{"formula": "NaCrGe2O6", "sg": "C2/c", "xc": "r2SCAN+U", "volume per atom [Å3/atom]": 11.4, "expt.": "volume = 11.41 Å³/atom (295 K, diffraction)"}
{"formula": "V2O5·3H2O", "sg": "P1", "xc": "r2SCAN+rVV10", "volume per atom [Å3/atom]": 9.9}
{"formula": "Ho6Ni16Si7", "sg": "Fm-3m", "xc": "DFT-r2SCAN", "volume per atom [Å3/atom]": 13.6}
{"formula": "Ag4TiSn3Te8", "sg": "R-3m", "xc": "DFT-r2SCAN", "volume per atom [Å3/atom]": 27.3}
{"formula": "Na3La4AgTe8", "sg": "R3m", "xc": "r2SCAN+rVV10", "volume per atom [Å3/atom]": 34.1}
{"formula": "LiTiP2O7", "sg": "P21", "xc": "r2SCAN+U", "volume per atom [Å3/atom]": 12.2}
{"formula": "ZnAlSbTe", "sg": "Pmn21", "xc": "DFT-r2SCAN", "volume per atom [Å3/atom]": 29.0}
{"formula": "CdBeSiS4", "sg": "I-4", "xc": "r2SCAN+rVV10", "volume per atom [Å3/atom]": 19.9}
{"formula": "KMo2O5", "sg": "P2/m", "xc": "DFT-r2SCAN", "volume per atom [Å3/atom]": 11.8}
{"formula": "beta-Cu2V2O7", "sg": "C2/c", "xc": "r2SCAN+U+rVV10", "volume per atom [Å3/atom]": 13.2, "expt.": "volume = 13.30 Å³/atom (diffraction)"}
{"formula": "Ag7CuMnGa7O8S8", "sg": "P1", "xc": "DFT-r2SCAN", "volume per atom [Å3/atom]": 18.5}
{"formula": "TaIr3Al2", "sg": "Pmma", "xc": "DFT-r2SCAN", "volume per atom [Å3/atom]": 14.6}